Simulation summary

compound; symmetry; system; functional; result; experimental value
B1 RbH; -; -; PBEsol; computed band-gap energy 2.69 eV; optical gap 4.91 eV (at an unstated temperature, by optical transmission)
tetragonal Ba₃ZrTi₂O₉; P4/mmm; [100]–[001] shear strain: +4.5%; HSE06; computed min. direct gap 3.241 eV; -
orthorhombic SrPbTi₂O₆; Pmm2; under 16 GPa pressure; HSE06; computed min. direct gap 3.421 eV; -
monoclinic TiMo₇; P2/m; [100]–[010] shear strain: +3.6%; LDA (VWN); average DOS within approximately ±0.2 eV of the Fermi level 0.558 states/eV per atom; -